Computed values

Q: What does r2SCAN meta-GGA give for intermetallic PdGa [No. 198] (nonmagnetic calculation)?
A: The atomic volume is 14.8 Å³/atom.
In the lab, PdGa (P213) shows a volume of 14.68 Å³/atom (295 K, diffraction).

Task: estimate the r2SCAN meta-GGA result for intermetallic ThCo2Sn2 [No. 129].
Answer: atomic volume 19.9 Å³/atom